{"formula": "B4C", "sg": "Cm, monoclinic", "xc": "optB86b-vdW", "isotropic shear modulus [GPa]": 197, "E (polycrystalline average) [GPa]": 464, "polycrystalline Poisson's ratio ν": 0.175, "expt.": "B4C (R-3m): shear modulus 197.3 GPa (ceramic, 298 K, ultrasonic), Young's modulus 450 GPa; B4C (phase not stated): Poisson's ratio 0.17 (ceramic, hot pressed, minor secondary phases, dynamic)"}
{"formula": "hexagonal TaB2", "xc": "RPBE", "isotropic shear modulus [GPa]": 188, "E (polycrystalline average) [GPa]": 464, "polycrystalline Poisson's ratio ν": 0.237, "elastic tensor component C11 [GPa]": 575, "elastic tensor component C12 [GPa]": 140, "elastic tensor component C13 [GPa]": 200, "expt.": "shear modulus 228 GPa (powder), Young's modulus 478 GPa (ceramic, 298 K, extrapolated to zero porosity)"}
{"formula": "cubic BAs", "sg": "F-43m", "xc": "BLYP", "isotropic shear modulus [GPa]": 120, "E (polycrystalline average) [GPa]": 268, "polycrystalline Poisson's ratio ν": 0.117, "elastic tensor component C11 [GPa]": 250, "elastic tensor component C12 [GPa]": 50.0, "elastic tensor component C13 [GPa]": 50.0, "expt.": "shear modulus 128 GPa (zinc blende, single crystal, from measured elastic constants), Young's modulus 388 GPa (cubic, single crystal), Poisson's ratio 0.22 (cubic), C11 285 GPa (cubic, single crystal, 298 K), C12 79.5 GPa (cubic, single crystal, 298 K)"}
{"formula": "garnet-type Co3Al2Si3O12", "xc": "HSE06+D3", "remark": "D3 may have made this false; near a switch in D3", "isotropic shear modulus [GPa]": 98.3, "E (polycrystalline average) [GPa]": 252, "polycrystalline Poisson's ratio ν": 0.282, "elastic tensor component C11 [GPa]": 328, "elastic tensor component C12 [GPa]": 126, "elastic tensor component C13 [GPa]": 126}
{"formula": "rock salt AgCl", "sg": "Fm-3m, cubic", "xc": "HSE06 hybrid DFT", "isotropic shear modulus [GPa]": 8.20, "E (polycrystalline average) [GPa]": 23.1, "polycrystalline Poisson's ratio ν": 0.407, "elastic tensor component C11 [GPa]": 53.9, "elastic tensor component C12 [GPa]": 35.4, "elastic tensor component C13 [GPa]": 35.4, "expt.": "shear modulus 8.1 GPa (rock salt, 300 K, Hill average of single-crystal constants, ultrasonic pulse), Young's modulus 20 GPa, Poisson's ratio 0.414 (isotropic average of measured elastic constants), C11 59.6 GPa (cubic, single crystal, 298 K), C12 36.4 GPa (rock-salt, single crystal, 300 K)"}
{"formula": "CaTiSiO5", "sg": "C2/c", "xc": "HSE06+D3", "isotropic shear modulus [GPa]": 76.6, "E (polycrystalline average) [GPa]": 195, "polycrystalline Poisson's ratio ν": 0.273, "elastic tensor component C11 [GPa]": 222, "elastic tensor component C12 [GPa]": 83.8, "elastic tensor component C13 [GPa]": 67.9}
{"formula": "barite (BaSO4)", "xc": "rVV10", "isotropic shear modulus [GPa]": 20.0, "E (polycrystalline average) [GPa]": 54.0, "polycrystalline Poisson's ratio ν": 0.353, "elastic tensor component C11 [GPa]": 99.0, "elastic tensor component C12 [GPa]": 56.5, "elastic tensor component C13 [GPa]": 36.4, "expt.": "shear modulus 23.8 GPa (barite, isotropic polycrystal average), Young's modulus 57.8 GPa (barite, polycrystal, natural massive barite), Poisson's ratio 0.318 (295 K, Voigt-Reuss-Hill average of measured elastic constants)"}
{"formula": "wolframite InNbO4", "xc": "AM05", "isotropic shear modulus [GPa]": 63.2, "E (polycrystalline average) [GPa]": 169, "polycrystalline Poisson's ratio ν": 0.335, "elastic tensor component C11 [GPa]": 250, "elastic tensor component C12 [GPa]": 142, "elastic tensor component C13 [GPa]": 143}